compound & space group & case & functional & remark & result & experimental value \\
\hline
LuHgSn & F$\bar{4}$3m & cell parameters taken from LuAuSn & rSCAN & - & mean density of states in a window of roughly ±0.2 eV centred on E$_{F}$ 0.540 states/eV per atom; avg. Fermi velocity v$_{F}$ 6.645 10⁵ m/s & - \\
Ca$_{4}$PSbO & I4mm & (001)-plane biaxial strain: +0.8% & GGA-PBE & - & hole effective mass (harmonic mean over directions) 0.338 m0; strain energy 1.067 meV atom⁻¹; ⟨σ$_{∥}$⟩ (tension positive) 0.942 GPa & - \\
Mo$_{3}$VS$_{7}$Se & Cm & under 6 GPa pressure & r²SCAN & doubtful & mean density of states in a window of roughly ±0.4 eV centred on E$_{F}$ 0.235 states/eV per atom & - \\
HfZr$_{2}$CN$_{2}$ & P3m1 & - & r²SCAN & - & a 3.258 Å; unit-cell edge length c 7.975 Å; ρ 9.084 g/cc; ⟨d$_{NN}$⟩ 2.286 Å & - \\
NaCuH$_{2}$O$_{2}$ & P$\bar{4}$m2 & - & GGA-PBE & - & formation energy -0.9 eV/atom & - \\
Si$_{2}$GeSn & R3m & +0.8% strain applied along the [1$\bar{1}$00] axis & GGA-PBEsol & - & wavenumber of the lowest-lying optical phonon at the Brillouin zone centre (negative if imaginary) 58.35 cm-1 & - \\
CuAu-ordered CuInTe$_{2}$ & P$\bar{4}$m2 & under 2 GPa pressure & GGA-PBEsol & - & Hill shear modulus 20.05 GPa; modulus of elasticity (Hill average) 54.17 GPa; elastic tensor component C$_{11}$ 93.27 GPa; elastic tensor component C$_{12}$ 35.33 GPa; elastic tensor component C$_{13}$ 52.43 GPa; elastic tensor component C$_{33}$ 78.48 GPa & CuInTe2 (chalcopyrite, I-42d) at ambient pressure: Young's modulus 64 GPa (ultrasound) \\
rock salt PbTe & - & +0.75% strain applied along the [111] axis & GGA-PBE & - & V/N 36 Å³ per atom & unstrained PbTe (Fm-3m): volume 33.60 Å³/atom (diffraction) \\
HgGa$_{2}$S$_{4}$ & C2 & - & GGA-PBEsol & doubtful & ⟨d$_{NN}$⟩ 2.322 Å & - \\
TiSnS$_{4}$ & I$\bar{4}$ & -1.5% strain applied along the [001] axis & LDA & - & average transverse strain 0.797 % & - \\
Li2CdMn3O8 & R-3m & -1.5% biaxial strain in the (11-20) plane & MACE-MPA-0 (machine-learned potential) & - & strain energy 2.965 meV atom⁻¹; ⟨σ$_{∥}$⟩ (tension positive) -2.674 GPa & - \\
Ba$_{3}$HfSn$_{2}$O$_{9}$ & P4/mmm & - & mBJ & - & effective mass of electrons 0.32 m0 & - \\
MnCoCuPb & F$\bar{4}$3m & - & WC & - & magnetic moment 1.1 μB per atom & - \\
AlBP2 & P-4m2 & - & PET-OMAD-S (machine-learned potential) & - & wavenumber of the lowest-lying optical phonon at the Brillouin zone centre (negative if imaginary) 169.0 cm-1 & - \\
V$_{2}$MoO$_{8}$ & - & isolated sheet, uniaxial strain ε$_{xx}$ = +0.5%, x ∥ shortest lattice vector & r²SCAN & - & a 3.627 Å; lattice parameter b 18.47 Å; ⟨d$_{NN}$⟩ 1.710 Å; geometric thickness (center to center of the outermost atoms) 4.308 Å; minimum first-shell distance around O 1.561 Å; longest O–neighbour distance in the first coordination sphere 1.969 Å & - \\
AgCu$_{3}$O$_{2}$ & R$\bar{3}$m & - & GGA-PBE & - & calculated E$_{g}$ 0.7 eV & - \\
Au3In4Sn2 & P-3m1 & +2.25% uniaxial strain along [0001] & r²SCAN & - & mean density of states in a window of roughly ±0.2 eV centred on E$_{F}$ 0.346 states/eV per atom; strain energy 2.671 meV atom⁻¹; tension-positive uniaxial stress 1.479 GPa & - \\
InGaO3 & R-3 & +1% biaxial strain in the (0001) plane, other dimensions held & HSE06@PBE & - & calculated min. direct gap 3.311 eV & unstrained InGaO3 (β-Ga2O3 type, C2/m): band gap 3.3 eV (approximate) \\
LiVF$_{4}$ & I4$_{1}$md & +3.6% biaxial strain parallel to (100), zero out-of-plane strain & GGA-PBE & - & largest atomic spin magnetic moment 1.884 Bohr magnetons & - \\
In4SbP3 & P-43m & - & GFN1-xTB (tight binding) & - & bulk modulus B$_{0}$ 62 GPa & - \\
TiIr3O8 & C2/m & +3.6% uniaxial strain along [010], other dimensions held & GGA-PBEsol & - & mean density of states in a window of roughly ±0.4 eV centred on E$_{F}$ 0.431 states/eV per atom; strain energy 21.17 meV atom⁻¹; tension-positive uniaxial stress 17.88 GPa & - \\
MgZnO$_{2}$ & R$\bar{3}$m & +1.5% biaxial strain parallel to (0001), zero out-of-plane strain & GGA-PBE & - & wavenumber of the lowest-lying optical phonon at the Brillouin zone centre (negative if imaginary) 137.3 cm-1 & - \\
B-Ta$_{2}$O$_{5}$ & - & (001)-plane biaxial strain: +1.2% & SevenNet-0 (machine-learned potential) & - & V/N 13 Å³ per atom & unstrained Ta2O5 (Pmmm): volume 12.73 Å³/atom (diffraction) \\
HgMgSeTe & R3m & - & SevenNet-l3i5+D3(BJ) (machine-learned potential) & - & formation energy -0.5 eV/atom & - \\
MgSiSb2 & Pna21 & - & PET-MAD-S 1.6 (machine-learned potential) & - & V/N 30 Å³ per atom & - \\
Mn$_{2}$TlP$_{3}$ & P$\bar{6}$m2 & under 9 GPa pressure & r²SCAN & - & calculated E$_{g}$ 0.0 eV & - \\
high quartz (SiO$_{2}$) & - & (11$\bar{2}$0)-plane biaxial strain: -1.2% & Vashishta (force field) & - & strain energy 1.174 meV atom⁻¹; ⟨σ$_{∥}$⟩ (tension positive) -1.193 GPa & - \\
cadmoselite (CdSe) & - & under uniaxial strain of +1% in the [0001] direction, other dimensions fixed & LDA & - & strain energy 0.636 meV atom⁻¹; tension-positive uniaxial stress 0.916 GPa & - \\
BaSrMn$_{2}$O$_{6}$ & P$\bar{6}$m2 & - & CHGNet 0.3.0 (machine-learned potential) & - & wavenumber of the lowest-lying optical phonon at the Brillouin zone centre (negative if imaginary) -75.45 cm-1 & - \\
Li$_{2}$NbBiO$_{6}$ & R3 & -1% strain applied along the [0001] axis & LAK & - & calculated E$_{g}$ 2.1 eV & - \\
Cd$_{2}$MoSiO$_{6}$ & Fm$\bar{3}$m & - & MACE-MPA-0 (machine-learned potential) & without LO-TO splitting & highest-frequency Γ mode without LO–TO splitting 828 cm-1 & - \\
SnZnO$_{2}$ & P4mm & - & LDA & - & wavenumber of the lowest-lying optical phonon at the Brillouin zone centre (negative if imaginary) 153.9 cm-1 & - \\